## Gd$_3$SbO$_3$ (space group C2/m, monoclinic)
GGA-PBE results
volume per atom: 20 Å³/atom
observed: volume 19.30 Å³/atom (293 K, diffraction)

## CoMn$_2$ReO$_6$ (space group R3, rhombohedral)
r2SCAN+U results
volume per atom: 11 Å³/atom

## As$_2$SeS$_2$ (space group Cc, monoclinic)
r2SCAN+rVV10 results
volume per atom: 26 Å³/atom

## pyrochlore mercury pyroantimonate
r2SCAN meta-GGA results
volume per atom: 13 Å³/atom

## NaB$_2$ (space group P6/mmm, hexagonal)
GGA-PBE results
volume per atom: 11 Å³/atom

## nickel perrhenate (space group P$\bar{3}$, trigonal)
GGA-PBE results
volume per atom: 17 Å³/atom

## AcCoO$_3$ (space group Pm$\bar{3}$m, cubic)
r2SCAN meta-GGA results
volume per atom: 12 Å³/atom

## elpasolite Cs$_2$KInF$_6$ (space group Fm$\bar{3}$m, cubic)
r2SCAN meta-GGA results
volume per atom: 20 Å³/atom

## Mn$_4$Al$_5$Cr$_3$O$_{16}$ (space group P2, monoclinic)
r2SCAN meta-GGA results
volume per atom: 10 Å³/atom

## FeIn$_2$O$_5$H (space group C2/c, monoclinic)
r2SCAN+rVV10 results
volume per atom: 11 Å³/atom

## CsRbPb$_2$I$_6$ (space group Fm$\bar{3}$m, cubic)
r2SCAN+rVV10 results
volume per atom: 49 Å³/atom

## SrCu2O3 (space group Cmmm)
r2SCAN+rVV10 results
volume per atom: 13 Å³/atom

## CsPbAs (space group C2/m)
r2SCAN+rVV10 results
volume per atom: 39 Å³/atom

## KLiPt (space group P6$_3$/mmc, hexagonal)
r2SCAN meta-GGA results
volume per atom: 25 Å³/atom

## K$_2$HgSnSe$_4$ (space group I$\bar{4}$2m, tetragonal)
r2SCAN+rVV10 results
volume per atom: 28 Å³/atom
observed: volume 28.27 Å³/atom (diffraction)

## silver orthovanadate (space group R3c, rhombohedral)
r2SCAN meta-GGA results
volume per atom: 14 Å³/atom
observed: Ag3VO4 (C2/c): volume 14.55 Å³/atom (153 K, diffraction)

## α-copper(I) tetrabromoaluminate
GGA-PBE results
volume per atom: 32 Å³/atom
observed: volume 29.04 Å³/atom (293 K, diffraction)

## manganese niobate (space group P4$_2$/mnm, tetragonal)
r2SCAN+U results
volume per atom: 12 Å³/atom
observed: MnNb2O6 (Pbcn): volume 11.73 Å³/atom (diffraction)

## PtI2 (space group P42/m)
r2SCAN+rVV10 results
volume per atom: 34 Å³/atom

## Fe$_9$Si$_3$O$_{16}$ (space group R3m, rhombohedral)
r2SCAN+U results
volume per atom: 10 Å³/atom

## lithium monoboride (space group P6$_3$/mmc, hexagonal)
r2SCAN meta-GGA results
volume per atom: 11 Å³/atom

## PtSeBr (space group C2/m, monoclinic)
HSE06+D3 results
volume per atom: 24 Å³/atom

## NaAl$_3$P$_2$S$_2$ (space group P$\bar{4}$m2, tetragonal)
r2SCANh results
volume per atom: 22 Å³/atom

## PbMgF$_6$ (space group R$\bar{3}$, rhombohedral)
r2SCAN meta-GGA results
volume per atom: 14 Å³/atom
observed: volume 13.88 Å³/atom (diffraction)